First-principles data

crystal & symmetry & case & experiment & functional & result \\
\hline
GeSi3C & R-3m & neutral Ge-on-Si antisite (site 1 of 3), 40-atom cell & - & MS0 & electronic density of states near the Fermi level (within about 0.4 eV) 0.042 states/eV per atom \\
Y₂Pt₃ZnCd₂ & Cm, monoclinic & - & - & r²SCAN & electronic density of states near the Fermi level (within about 0.4 eV) 0.434 states/eV per atom \\
TiCo2Al5 & I4/mmm & - & - & r2SCAN+rVV10 & electronic density of states near the Fermi level (within about 0.4 eV) 0.429 states/eV per atom \\
TaRhCu2Ni2 & Imm2 & - & - & rev-vdW-DF2 & electronic density of states near the Fermi level (within about 0.4 eV) 0.750 states/eV per atom; alloy formation enthalpy from the F4̄3m parent compounds TaRhNi₄ and TaRhCu₄ 10.80 meV atom⁻¹ \\
Hf₂ZrC₂N & P3̄m1, trigonal & neutral point defect N_C, supercell size: 24 atoms & - & r2SCAN+SOC & electronic density of states near the Fermi level (within about 0.4 eV) 0.180 states/eV per atom \\
TiNbSi₂As₂ & P4mm, tetragonal & - & - & HSE12s & electronic density of states near the Fermi level (within about 0.4 eV) 0.244 states/eV per atom \\
VW2GeSi5 & I4mm & Ta substituting for V, 1 in 4 & - & optPBE-vdW & electronic density of states near the Fermi level (within about 0.4 eV) 0.249 states/eV per atom \\
BaGaP2O8 & P-3 & - & - & r²SCAN & electronic density of states near the Fermi level (within about 0.4 eV) 0.649 states/eV per atom \\
TiAuAl₂ & P4/mmm, tetragonal & point defect Zr_Ti, 8.33% Zr doping & - & rev-vdW-DF2 & electronic density of states near the Fermi level (within about 0.4 eV) 0.477 states/eV per atom \\
Pd₃Au₂Cu₃ & Pmmm, orthorhombic & point defect Ni_Pd (site 2 of 3), on 1 of 12 sublattice sites & - & r2SCAN+rVV10 & electronic density of states near the Fermi level (within about 0.4 eV) 0.534 states/eV per atom \\
Hf₂ZrCr₂N₅ & R3̄m, rhombohedral & - & - & BEEF-vdW & electronic density of states near the Fermi level (within about 0.4 eV) 0.314 states/eV per atom; spin polarization near EF -8.77 %; largest atomic spin magnetic moment 2.381 μB \\
D03 triiron silicide & - & - & ordered moment 2.4 μB (for Fe) & SOGGA11 & electronic density of states near the Fermi level (within about 0.4 eV) 1.041 states/eV per atom; spin polarization near EF 19.52 %; largest atomic spin magnetic moment 2.457 μB \\
Zr₃C₂Si & P6₃/mmc, hexagonal & - & - & r²SCAN & electronic density of states near the Fermi level (within about 0.4 eV) 0.280 states/eV per atom \\
B2 PdAl & Pm3̄m, cubic & point defect Ta_Pd, on 1 of 16 sublattice sites & - & PBEsol & electronic density of states near the Fermi level (within about 0.4 eV) 0.365 states/eV per atom \\
Ti3CuGa3 & C2/m & neutral Ti vacancy (next to 3 Cu, 6 Ga and 4 Ti), 42-atom cell & - & r²SCAN & electronic density of states near the Fermi level (within about 0.4 eV) 0.689 states/eV per atom \\
Y3PtAu2In3 & P31m & neutral H interstitial, 27-atom cell & - & PBEsol & electronic density of states near the Fermi level (within about 0.4 eV) 0.457 states/eV per atom \\
V₃Mo₄ & R3̄, rhombohedral & neutral point defect Mo_V, supercell size: 28 atoms & - & HISS & electronic density of states near the Fermi level (within about 0.4 eV) 0.526 states/eV per atom \\
AgCuTl2Cl6 & I4/mmm & Pb substituting for Tl, 1 in 8 & - & PBEsol & electronic density of states near the Fermi level (within about 0.4 eV) 0.258 states/eV per atom \\
Zr₂Ni₄GaSb & P3̄m1, trigonal & - & - & MS1 & electronic density of states near the Fermi level (within about 0.4 eV) 0.515 states/eV per atom \\
RuCu₃Al₆ & P3m1, trigonal & neutral point defect Cuᵢ, supercell size: 40 atoms & - & r2SCAN+rVV10+SOC & electronic density of states near the Fermi level (within about 0.4 eV) 0.192 states/eV per atom \\
HfZr₇N₈ & P6̄m2, hexagonal & point defect S_N (site 1 of 4), 3.12% S doping & - & r2SCAN+rVV10 & electronic density of states near the Fermi level (within about 0.4 eV) 0.262 states/eV per atom \\
VCo3 & Pm-3m & Zr substituting for V, 1 in 8 & - & r2SCAN+SOC & electronic density of states near the Fermi level (within about 0.4 eV) 0.868 states/eV per atom \\
TiZn6 & R-3m & neutral Ti-on-Zn antisite (next to 3 Ti and 8 Zn), 28-atom cell & - & LDA & electronic density of states near the Fermi level (within about 0.4 eV) 0.488 states/eV per atom \\
SrMg2AuGa & I4mm & - & - & optB88-vdW & electronic density of states near the Fermi level (within about 0.4 eV) 0.587 states/eV per atom \\